First-principles data

DFT-PBEsol gives Cs2AgCl (R3m) a mean atomic volume of 45.4 Å^3/atom. OFR2 gives Sb$_{2}$SeY$_{3}$ (C2/m) a mean atomic volume of 27.1 Å^3/atom. r2SCAN+rVV10 gives Mo$_{3}$Se$_{4}$Te$_{2}$ (P$\bar{3}$m1) a mean atomic volume of 22.2 Å^3/atom. Measurements on unstrained PSi (Cmc21) find a volume of 20.64 Å³/atom (293 K, diffraction). DFT (LDA) predicts that PSi (P$\bar{3}$m1) (ε$_{biax}$ = +2% in the (0001) plane) has a mean atomic volume of 19.2 Å^3/atom. r2SCAN+rVV10 predicts that ordered PbS$_{0.5}$Te$_{0.5}$ (R$\bar{3}$m) (under 2 GPa pressure) has a mean atomic volume of 28.9 Å^3/atom. DFT-PBEsol predicts that ordered In$_{0.8}$Ga$_{0.2}$P$_{0.2}$As$_{0.8}$ (R3m) (ε$_{biax}$ = +1.5% in the (0001) plane) has a mean atomic volume of 27.1 Å^3/atom. DFT-r2SCAN predicts that LaNaO$_{6}$Ti$_{2}$ (C2/m) has a mean atomic volume of 15.9 Å^3/atom. vdW-DF2 gives HgPbS$_{3}$Sn (P3m1) a mean atomic volume of 27.1 Å^3/atom.